{"formula": "alpha-Ti", "xc": "vdW-DF3-opt2", "volume per atom [Å^3/atom]": 16.9, "measured": "volume 17.64 Å³/atom (diffraction)"}
{"formula": "PbSn4Te5", "sg": "R-3m", "xc": "GGA-PBEsol", "volume per atom [Å^3/atom]": 31.6}
{"formula": "LiBeP", "sg": "R3̄m, No. 166", "xc": "r²SCAN", "me* [m_0]": 0.32}
{"formula": "InAlP2", "sg": "P3m1", "case": "+3% biaxial strain in the (0001) plane", "xc": "N12", "E_strained − E_unstrained [meV/atom]": 20.41, "half-trace of the in-plane stress tensor (compression negative) [GPa]": 4.746}
{"formula": "ScPt₂Zn", "sg": "I4/mmm, No. 139", "xc": "MACE-MPA-0 (machine-learned potential)", "minimum optical phonon frequency ω_min at the Γ point (imaginary modes negative) [cm-1]": 89.06}
{"formula": "Ca₃SeC₃", "sg": "Cmmm, No. 65", "xc": "r²SCAN", "volume per atom [Å^3/atom]": 21.0}
{"formula": "Ni₄In₇Sn", "sg": "P4̄3m, No. 215", "xc": "SCAN", "formation energy per atom [eV per atom]": -0.20}
{"formula": "ordered WSe₀.₅S₀.₅Te", "sg": "P1, No. 1", "xc": "rVV10", "bulk modulus [GPa]": 43}
{"formula": "Mg2SeI2", "sg": "P-3m1", "xc": "RS-DDH", "computed minimum direct band gap [eV]": 4.237}
{"formula": "elpasolite Cs₂AgBiCl₆", "xc": "r²SCAN", "volume per atom [Å^3/atom]": 31.6, "measured": "volume 31.43 Å³/atom (293 K, diffraction)"}
{"formula": "PdTeSe₄", "sg": "C2/m, No. 12", "xc": "rVV10", "density of states within about 0.2 eV of the Fermi energy [states/eV per atom]": 0.299}
{"formula": "MgInAlO₄", "sg": "Imma, No. 74", "xc": "PET-MAD-S 1.6 (machine-learned potential)", "minimum optical phonon frequency ω_min at the Γ point (imaginary modes negative) [cm-1]": 109.2, "average lattice thermal conductivity at 300 K [W/m-K]": 16.21, "mean phonon thermal conductivity κph at 300 K, excluding phonon-isotope scattering [W/m-K]": 16.32}
{"formula": "CaSbAsO₆", "sg": "P312, No. 149", "xc": "GGA-PBEsol", "εs": 10.4}
{"formula": "K4SeSO6", "sg": "P3m1", "case": "-1% biaxial strain in the (0001) plane", "xc": "MS0", "volume per atom [Å^3/atom]": 18.5}
{"formula": "ordered Rb₀.₅Cs₂.₅P", "sg": "P3m1, No. 156", "xc": "r2SCAN+rVV10", "remark": "doubtful: it includes the strain energy of another functional's geometry", "formation energy per atom [eV per atom]": -0.31}
{"formula": "In₂GeSTe₂", "sg": "P3m1, No. 156", "xc": "M06-SX", "computed energy gap [eV]": 0.00}
{"formula": "NbIrSn", "sg": "F-43m", "xc": "r²SCAN", "remark": "doubtful", "harmonic mean of the directional hole effective masses [m_0]": 0.699}
{"formula": "Ag₂PbSiS₂Se₂", "sg": "C2, No. 5", "xc": "r²SCAN", "me* [m_0]": 0.54}
{"formula": "ordered VMo₀.₇₅W₀.₂₅", "sg": "Fmmm, No. 69", "xc": "GGA-PBEsol", "volume per atom [Å^3/atom]": 14.2}
{"formula": "BaAg₂TiF₈", "sg": "P2/m, No. 10", "case": "at 8 GPa", "xc": "r²SCAN", "εs": 8.5}
{"formula": "M-type LuTaO4", "sg": "C2/c", "xc": "HSE06", "volume per atom [Å^3/atom]": 11.9, "measured": "LuTaO4 (P2/c): volume 11.92 Å³/atom (diffraction)"}
{"formula": "Hf₂InN", "sg": "R3̄m, No. 166", "xc": "rev-vdW-DF2", "formation energy per atom [eV per atom]": -1.10}
{"formula": "ordered Si₀.₅Ge₀.₁₂₅Sn₀.₃₇₅", "sg": "Pmm2, No. 25", "case": "+1.6% biaxial strain in the (010) plane, other dimensions held", "xc": "vdW-DF3-opt1", "density of states within about 0.2 eV of the Fermi energy [states/eV per atom]": 0.044}
{"formula": "VPbO₂", "sg": "R3̄m, No. 166", "xc": "GGA-PBEsol", "magnetic moment [μB per atom]": 0.43}